Calculated properties

LaScRhSi2 in I-4m2 | r²SCAN | colour CIELAB (L*) 77 | colour CIELAB (a*) 0.00 | colour CIELAB (b*) 3 | colour CIELAB (C*) 3
C10H2F4O2S in P-1, no. 2 | r²SCAN+rVV10 | volume 11 Å³ per atom [expt.: volume 11.88 Å³/atom (120 K, diffraction)]
HfPt7 in I4/mmm | r²SCAN | bulk modulus 252 GPa
Sc2Ni2Rh4B in I4/mmm, no. 139 | r²SCAN | states at the Fermi level 0.43 per eV per atom